DFT-HSE06 run on Pb₂SnSe₃ [Immm], (100) surface plane, slab thickness = 10.7 Å (remark: doubtful: the step to a band edge, which was taken from another method's bands, may not hold here) finished: calculated band gap = 0.00 eV [expt.: Pb2SnSe3 (alloy, Fm-3m): band gap 0.1 eV (film, doped, 2 K, infrared Landau-level magneto-spectroscopy)]
HSE06+D3(BJ) run on BiSbOS₂, two-dimensional structure finished: calculated band gap = 2.53 eV
DFT-r2SCAN run on SnPb₃C₂Ge₂ [P3m1], (112̄0) surface plane, slab thickness = 10.3 Å finished: calculated band gap = 0.00 eV
rVV10 run on Ru₅Ni [Pmn2₁] finished: calculated band gap = 0.00 eV
PBE0@PBE run on CdZn₂Te₃ [P3m1], (112̄0) surface plane, slab thickness = 8.7 Å finished: calculated band gap = 3.27 eV
PBE0@PBE run on Mg2Zn6S6SeTe [Cm] finished: calculated band gap = 2.33 eV
DFT (LDA) run on WMoO₄ [Cm], two-dimensional structure, 1L nanosheet finished: calculated band gap = 1.15 eV
DFT-PBE run on WTaSe₄, two-dimensional structure finished: calculated band gap = 0.00 eV
HSE03 run on HfSiC2 [P3m1], (11-20) surface, 6.7 Å film finished: calculated band gap = 1.46 eV
DFT (LDA) run on RbGaF4, (100) film, about 7 Å thick (on the ordered crystal's own axes), with Cl for the outermost F finished: calculated band gap = 4.94 eV
SCAN run on CsAlS₂ [C2/c] finished: calculated band gap = 4.05 eV
HSE06@PBE run on Al₂PO₅ [P1̄] finished: calculated band gap = 4.79 eV